Simulation summary

USrO4 [R-3m, rhombohedral] | DFT (PBEsol) | V/N 13.5 A^3/atom
GePTe3 [P21/m, monoclinic] | r²SCAN+rVV10 | V/N 26.8 A^3/atom
PuBr3 [Cmcm] | r²SCAN+D3(BJ) | V/N 29.5 A^3/atom
SnLaO [P4/nmm, tetragonal] | SevenNet-0 (machine-learned potential) | V/N 23.5 A^3/atom
Fe3PtNi2 [Cmmm] | MACE-MPA-0 (machine-learned potential) | V/N 12.3 A^3/atom
GaTi3C [Cmcm, orthorhombic] | DFT (PBEsol) | V/N 13.7 A^3/atom
Mn2NbHf [Fm-3m, cubic] | SevenNet-0 (machine-learned potential) | V/N 15.0 A^3/atom
Cu2RuW [P4/mmm, tetragonal] | DFT (r2SCAN) | V/N 13.2 A^3/atom
AuNaSe2 [P21/c, monoclinic] | DFT (PBEsol) | V/N 23.8 A^3/atom; vs lab value: volume = 23.74 Å³/atom (diffraction)
Ga2GeO5 [C2/c] | MACE-MPA-0 (machine-learned potential) | V/N 11.4 A^3/atom
ScYCS [R3m, rhombohedral] | r²SCAN+D3(BJ)-ATM | V/N 17.0 A^3/atom
ordered Ge0.75Si0.25 [P21/m, monoclinic] | DFT (r2SCAN) | V/N 22.0 A^3/atom